- BiTaO4 [Cmmm]: r2SCAN volume 14.2 Å³ per atom [experimental value: BiTaO4 (Pnna): volume 13.72 Å³/atom (diffraction)]
- BaFeO₃ [Pm3̄m, #221], +0.75% shear strain between [001] and [110]: HSE06 largest spin moment on one atom 3.520 μB
- Cd₂PI [P3m1, #156], +3% uniaxial strain along [11-20]: PBEsol (remark: without LO-TO splitting) top optical phonon 301 cm⁻¹
- Ca₂TiMnO₆ [P4/mmm, #123], at 8 GPa: revPBE (remark: not the ground state) theoretical band gap 0.00 eV
- SrGa₂Sn [P4/mmm, #123], at 0.5 GPa: r2SCAN lattice constant a 4.637 Å, lattice constant c 4.515 Å, density 5.914 g/cm³, mean distance to the nearest neighbour 3.236 Å, mean distance from the Ga site to its 12 nearest neighbours 3.250 Å
- Ga₃PSb₂ [I4̄m2, #119]: LDA theoretical band gap 0.00 eV
- Fe₂CoNi [P2/m, #10]: r2SCAN density of states within about 0.2 eV of the Fermi level 0.750 states/eV per atom, mean Fermi velocity 3.493 10⁵ m/s, spin polarisation near the Fermi level -65.61 %, largest spin moment on one atom 2.781 μB
- rutile SnO₂, +1.5% biaxial strain in the (001) plane: PBE strain normal to the (001) plane -0.959 %
- wurtzite InN [P63mc]: PET-OMAD-S+D3(BJ) (machine-learned potential) (remark: without LO-TO splitting) top optical phonon 571 cm⁻¹ [experimental value: InN (F-43m): highest zone-centre phonon 457 cm⁻¹ (film, Raman scattering)]
- Sn₅SiC₆ [P31m, #157]: PBEsol energy of formation 0.60 eV per atom
- rock-salt CaS [Fm3̄m, #225], at 0.5 GPa: HSE06@PBE theoretical smallest direct gap 4.464 eV [experimental value: CaS (NaCl structure, Fm-3m) at ambient pressure: smallest direct gap 5.34 eV (2 K, at X)]
- InScAsCl [R3m], on the lattice of InGaAsCl: rev-vdW-DF2 mean distance to the nearest neighbour 2.640 Å, mean distance from the Sc site to its 3 nearest neighbours 2.500 Å
- rock-salt CdTe: PBE (remark: without LO-TO splitting) top optical phonon 67 cm⁻¹ [experimental value: CdTe (F-43m): highest zone-centre phonon 141 cm⁻¹ (Raman scattering)]
- InBO₃ [Pmmn, #59]: MACE-MPA-0 (machine-learned potential) energy of formation -2.06 eV per atom
- Hf2ZrSnS8 [I-42m]: MACE-MPA-0+D3(BJ) (machine-learned potential) (remark: doubtful: the cell is unstable against strain in DFT) bulk modulus 105 GPa
- MnNi₂Ge₂ [Cmcm, #63], +3.6% shear strain between [010] and [100]: PBE mean distance to the nearest neighbour 2.397 Å, shortest distance from Ni to its first shell of neighbours 2.339 Å, longest distance from Ni to its first shell of neighbours 2.769 Å
- Zr6CN3 [R3], +0.75% uniaxial strain along [0001]: PET-OMAD-S (machine-learned potential) volume 14.3 Å³ per atom
- CuPt-ordered In2AsSb [R3m]: PBEsol (remark: doubtful) density of states within about 0.2 eV of the Fermi level 0.027 states/eV per atom
- ZrSnGe₄Si₂O₁₆ [Cm, #8], -0.8% uniaxial strain along [001]: SevenNet-0 (machine-learned potential) volume 10.0 Å³ per atom
- MgCd3Sn4O8 [P3m1]: PBEsol density 6.204 g/cm³, mean distance to the nearest neighbour 2.096 Å, lattice constant a 7.360 Å, lattice constant c 5.502 Å, mean distance from the Sn site to its 4 nearest neighbours 2.232 Å
- TiVSi₂ [Pmm2, #25]: PBEsol (remark: doubtful: it includes the strain energy of another functional's geometry) energy of formation -0.48 eV per atom
- defect chalcopyrite HgGa2Se4 [I-4]: LDA volume 24.6 Å³ per atom
- rock-salt AgCl, -0.5% biaxial strain in the (001) plane: LDA (remark: without LO-TO splitting) top optical phonon 139 cm⁻¹ [experimental value: unstrained AgCl (Fm-3m): highest zone-centre phonon 105 cm⁻¹ (290 K, far-infrared reflection)]
- MgS₂ [R3̄m, #166], started as C2/m: GW (G₀W₀@PBE) theoretical band gap 2.33 eV
- HfTiO₄ [Pmc2₁, #26], -0.75% biaxial strain in the (100) plane: r2SCAN theoretical smallest direct gap 3.500 eV
- Pb4GeSeTe4 [R3m], -0.8% biaxial strain in the (0001) plane: PBEsol volume 30.6 Å³ per atom
- VCuNi [Imm2]: PET-OMat-S (machine-learned potential) energy of formation -0.07 eV per atom
- PbGe₁₁ [P3m1, #156]: PBEsol (remark: without LO-TO splitting) top optical phonon 277 cm⁻¹
- Mn₂Ni₄AuSi [R3̄m, #166]: MS2 net moment 1.15 μB per atom
- Bi₂SbGaTe₆ [Cm, #8], -0.75% biaxial strain in the (100) plane: rev-vdW-DF2 (remark: doubtful) density of states within about 0.2 eV of the Fermi level 0.169 states/eV per atom
- SrAl₂ZrO₆ [R32, #155], at 16 GPa: PBEsol lattice constant a 5.141 Å, lattice constant c 12.34 Å, density 5.801 g/cm³, mean distance to the nearest neighbour 1.910 Å, shortest distance from O to its first shell of neighbours 1.815 Å, longest distance from O to its first shell of neighbours 2.050 Å
- YFe₆Ga₂Ge₄ [Cmcm, #63]: PBE energy of formation -0.27 eV per atom